First-principles data

Calculations on C3H9ClSi (space group No. 11) with SCAN+rVV10 yield a volume per atom of 10.4 Å³ per atom. Experimentally, C3H9ClSi (P21/m) has a volume of 11.72 Å³/atom (157 K, diffraction).

With SG4, we obtain for Nb3ZnIn2 (space group No. 123) a bulk modulus K of 149 GPa.

With GGA-PBEsol, we obtain for Hg2Sn2AsSb3 (space group Amm2) a density of electronic states g(E) within roughly 0.4 eV on either side of the Fermi level of 0.260 states/eV per atom and a ΔE vs. C2 order of 32.35 meV per atom.

Calculations on Mn2Zn2N (space group P4/mmm) (on the lattice of Mn2Cu2N) with GGA-PBEsol yield a mean distance to the closest neighbouring atom of 2.059 angstrom and an average distance from the Zn site to its 2 nearest neighbors of 1.927 angstrom.

Calculations on HfSi2O6 (space group No. 21) (at p = 5 GPa) with LAK yield a computed smallest direct gap of 5.400 eV.

Calculations on B4NP2As (space group No. 25) with mBEEF yield a formation energy of -0.20 eV per atom.

Calculations on Sr3RuS6 (space group No. 167) with AM05 (remark: doubtful: it includes the strain energy of another functional's geometry) yield a formation energy of -1.17 eV per atom.

Calculations on VPtGa (space group No. 194) with r²SCAN (remark: not the ground state; doubtful) yield a bulk modulus K of 202 GPa.

Calculations on Ag2Te2S (space group C2/m) (+3% uniaxial strain along [010]) with GGA-PBEsol yield a volume per atom of 26.2 Å³ per atom.

With HSE, we obtain for CrMoF6 (space group R-3) a maximum spin magnetic moment on a single atom of 2.938 μB.

Calculations on Sr10N4SeS3 (space group P1) (-3% biaxial strain in the (010) plane, other dimensions held) with rev-vdW-DF2 yield a harmonic mean of the directional hole effective masses of 1.820 mₑ.

With GGA-PBEsol, we obtain for HfGeN2O (space group No. 107) (remark: without LO-TO splitting) a maximum zone-center phonon frequency (no LO-TO splitting) of 861 cm-1.